DFT results

r²SCAN+rVV10 predicts that Li2Pd2PtS4 (space group C2/m) has a density of 6.05 g cm⁻³ and an energy of cohesion of 4.16 eV/atom.

r²SCAN gives GdYO3 (space group P3m1) a volume per atom of 14 A^3/atom.

r²SCAN+rVV10 gives the copper gallium aluminum selenide Cu2GaAlSe4 (space group I-4) a net magnetization of 0.0 μ_B/atom.

HSE gives ZrSCl (space group I-4m2) a computed bandgap energy of 0.2 eV.

GGA-PBE predicts that intermetallic Sm2Rh7 (space group R-3m) has a density of 10.68 g cm⁻³, an E_hull (compound itself excluded from the hull) of 18 meV per atom and a DOS(EF) of 1.06 per eV per atom.

HSE predicts that ThNF (space group P4/nmm) has a computed bandgap energy of 3.7 eV. Experimentally, ThNF (R-3m) has a band gap of 3.0 eV (approximate experimental value).

r²SCAN gives ZrTa2Ni9 (space group I4/mmm) a net magnetization of 0.0 μ_B/atom.

PBE0 gives the cadmium zirconium fluoride CdZrF6 (space group Fm-3m) a computed minimum direct band gap of 9.31 eV, a density of 3.46 g cm⁻³ and an E_hull (compound itself excluded from the hull) of -37 meV per atom.

r²SCAN+rVV10 predicts that PbThF6 (space group Pmc21) has a net magnetization of 0.0 μ_B/atom.

r²SCAN predicts that the rubidium aluminum titanium oxide RbAlTiO4 (space group I-4) has a net magnetization of 0.0 μ_B/atom.

rev-vdW-DF2 predicts that ScOF (space group Pmmn) has a formation enthalpy of -3.9 eV/atom.

r²SCAN gives the hafnium iron cobalt silicide Hf2Fe3Co3Si4 (space group P6/mmm) a density of 8.78 g cm⁻³, an E_hull (compound itself excluded from the hull) of 61 meV per atom, an energy of cohesion of 5.47 eV/atom and a DOS(EF) of 0.28 per eV per atom.

r²SCAN gives MnCo3 (space group Pm-3m) a computed bandgap energy of 0.0 eV.

r²SCAN+rVV10 predicts that the thallium iron telluride TlFe5Te8 (space group P2) has a formation enthalpy of 0.0 eV/atom.

r²SCAN+rVV10 gives cubic perovskite YbCsF3 a volume per atom of 19 A^3/atom.

r²SCAN+U gives Fe5O3H3F7 (space group Cm) (remark: the magnetic order is undecided) a highest magnetic moment on any atom of 3.45 μ_B, a μ_0M_s of 0.25 T and a lowest energy among non-FM spin configurations, referenced to FM of -18 meV per magnetic atom.